cassiterite (SnO₂) by MACE-MPA-0 (a learned potential that was trained on PBE), at its own relaxed structure and not DFT's => V/N 12.5 Å3/atom; vs measured: volume = 11.92 Å³/atom (diffraction)
C14 TiCr₂ in #194 by vdW-DF3-opt2 => V/N 13.1 Å3/atom; vs measured: volume = 14.05 Å³/atom (diffraction)
rocksalt BaTe by DFT (PBE) => V/N 44.1 Å3/atom; vs measured: volume = 42.62 Å³/atom (diffraction)
Mo₅Ge₃ in #193 by rev-vdW-DF2 => V/N 15.3 Å3/atom
spinel ZnCr₂S₄ in #227 by DFT-LDA => V/N 16.4 Å3/atom; vs measured: volume = 17.78 Å³/atom (diffraction)
La3CuO2S3 in Pnma by PBE0 => V/N 19.3 Å3/atom; vs measured: volume = 19.20 Å³/atom (diffraction)
NbF₅ in #12 by vdW-DF3-opt2 => V/N 14.1 Å3/atom; vs measured: volume = 14.72 Å³/atom (diffraction)
CdI2-type GeI2 in P-3m1 by r²SCAN+rVV10 => V/N 35.5 Å3/atom; vs measured: GeI2 (P-6m2): volume = 32.94 Å³/atom (diffraction)
CsNO₃-II by rVV10 => V/N 17.2 Å3/atom; vs measured: volume = 17.70 Å³/atom (diffraction)
CeVO4 in I41/amd by revTPSS => V/N 14.6 Å3/atom; vs measured: volume = 14.73 Å³/atom (diffraction)
Zn₃As₂ in #137 by r²SCAN+rVV10 => V/N 20.0 Å3/atom; vs measured: volume = 20.33 Å³/atom (diffraction)
K₂EuGeSe₅ in #14 by revPBE+D3 => V/N 27.8 Å3/atom; vs measured: volume = 29.22 Å³/atom (167 K, diffraction)